First-principles data

When the Cu-Pd-Sn compound CuPd2Sn (Fm-3m, No. 225) is calculated with r2SCAN-L, the ΔHf is -0.35 eV per atom. When Zr3V2CN4 (P3m1, No. 156) is calculated with PET-OMat-S (machine-learned potential), the atomic volume is 11.0 A^3/atom. When Hf2Zr2Co4ZnCd (C2) is calculated with HISS+SOC, the computed E_gap is 0.00 eV. We ran r2SCAN+D3(BJ) on InSb (P4/nmm) and found that its electronic DOS in a window of about ±0.2 eV centered on the Fermi energy is 0.261 states/eV per atom. When Au (Fm-3m) is calculated with PBEsol, the atomic volume is 17.0 A^3/atom. Experiment gives it a volume of 16.96 Å³/atom (diffraction). When copper yttrium sulfide (CuY2S3) (P-3m1, No. 164) is calculated with TM, the computed E_gap is 0.00 eV. When the Zr-Au-Ga compound ZrAuGa (P63/mmc, No. 194) is calculated with r2SCAN, the atomic volume is 18.2 A^3/atom. We ran r2SCAN on vanadium boride (V2B3) (Cmcm, No. 63) (under biaxial strain of +1% in the (001) plane) and found that its unit cell dimension a is 3.052 Å, its lattice parameter b is 18.52 Å, its unit cell dimension c is 2.959 Å, its mass density is 5.333 g/cm^3, its average distance from each atom to its closest neighbor is 1.948 Å and its shortest bond length from B to its first coordination sphere is 1.721 Å. When V2B3 (Cmcm) is measured, a = 3.06, b = 18.429, c = 2.984 Å (diffraction, on the paper's own axes).